Computed values

NbHfCN (R3m) was studied in PBEsol, where its resistivity times mean free path, ρλ (in the basal plane) equals 7.705 10⁻¹⁶ Ω m² and its resistivity times mean free path, ρλ (along c) equals 13.41 10⁻¹⁶ Ω m².
GeTiO3 (Amm2) was studied in PBE (remark: without LO-TO splitting), where its highest zone-center phonon equals 671 cm⁻¹.
Sc2GeSiO7 (Cm) (-0.8% biaxial strain in the (001) plane) was studied in PET-OMat-S (machine-learned potential), where its energy relative to the unstrained cell equals 0.922 meV/atom and its mean in-plane stress, positive in tension equals -1.471 GPa.
Within r2SCAN, Ni2GeSi (Pmc2_1) (-2.4% uniaxial strain along [100]) (remark: doubtful: it includes the strain energy of another functional's geometry) is found to have an energy relative to the unstrained cell of 1.529 meV/atom.
Cd2PbS3 (Cmmm) was studied in SevenNet-l3i5 (machine-learned potential), where its volume equals 25.9 Å³ per atom.
Within PBEsol, ZnMgTe2 (P3m1) (-2.4% biaxial strain in the (0001) plane) is found to have a hole mass (harmonic mean over directions) of 0.307 m_e, an energy relative to the unstrained cell of 9.802 meV/atom and a mean in-plane stress, positive in tension of -2.032 GPa.
Within PBE, CdCuZnTe3 (Imm2) is found to have a volume of 30.6 Å³ per atom.
Within LDA, titanium monosilicide (Cmmm) (at 5 GPa) is found to have a density of states within about 0.2 eV of the Fermi level of 0.493 states/eV per atom.
CuC5N3H4S (P2_1) (at 2 GPa) was studied in PBE+D3 (remark: doubtful), where its hole mass (harmonic mean over directions) equals 1.475 m_e.
Within PET-OMat-S (machine-learned potential), MoTiK2O6 (P4/mmm) is found to have an elastic constant C44 of 96.03 GPa, a Poisson's ratio (Hill average) of 0.216, a longitudinal speed of sound in a polycrystal of 8.243 km/s, a transverse speed of sound in a polycrystal of 4.961 km/s and an elastic Debye temperature of 705.6 K.
Within HSEsol, RuSe2 (Pnnm) (remark: doubtful: the step to a band edge, which was taken from another method's bands, may not hold here) is found to have a calculated band gap of 1.31 eV. In experiments on RuSe2 (Pa-3), the band gap is 0.9 eV.
Within PBE, VScBa2N4 (P4mm) is found to have a lattice constant a of 4.001 Å, a lattice constant c of 8.308 Å, a density of 5.326 g/cm³, a mean distance to the nearest neighbour of 2.162 Å, a shortest distance from Ba to its first shell of neighbours of 2.836 Å and a longest distance from Ba to its first shell of neighbours of 3.410 Å.
YInN2 (R-3m) was studied in PBE, where its electron effective mass equals 0.17 electron masses.
wurtzite InN (P63mc) was studied in MS2 (remark: doubtful: it includes the strain energy of another functional's geometry), where its formation energy equals 0.06 eV per atom. In experiments on InN (P63mc), the formation enthalpy is -4.1 kcal/mol, or -0.0889 eV/atom (298.15 K).
TiPb2S6 (P-3m1) was studied in r2SCAN+rVV10, where its calculated band gap equals 0.16 eV.
GaIn3N4 (C2/m) (-1.6% biaxial strain in the (001) plane) was studied in GFN1-xTB (tight binding), where its energy relative to the unstrained cell equals 5.430 meV/atom and its mean in-plane stress, positive in tension equals -3.894 GPa.
TaLiN2 (R-3m) was studied in PBE, where its electron effective mass equals 0.68 electron masses.
Within r2SCAN, IrSb3 (Im-3) (+1.6% uniaxial strain along [111], other dimensions held) is found to have an energy relative to the unstrained cell of 3.855 meV/atom and a uniaxial stress, positive in tension of 2.987 GPa.
WSi2 (Fm-3m) was studied in PET-OMAD-S (machine-learned potential), where its volume equals 16.5 Å³ per atom. Experiment gives WSi2 (I4/mmm) a volume of 13.48 Å³/atom (diffraction).
Within PBEsol, AlInSb2 (P-4m2) is found to have a lowest optical phonon at the zone centre (negative if imaginary) of 47.02 cm⁻¹.
TiZrHfN3 (P3m1) (+1% uniaxial strain along [0001]) was studied in rev-vdW-DF2, where its density of states within about 0.2 eV of the Fermi level equals 0.356 states/eV per atom.
A sheet of GaS was studied in PBEsol, where its electron affinity equals 3.99 eV.
FeLiF3 (Cmc2_1) (+2.4% biaxial strain in the (001) plane) was studied in PBEsol, where its largest spin moment on one atom equals 3.507 μB.
B2 AlPd (Pm-3m) was studied in r2SCAN (remark: without LO-TO splitting), where its highest zone-center phonon equals 239 cm⁻¹.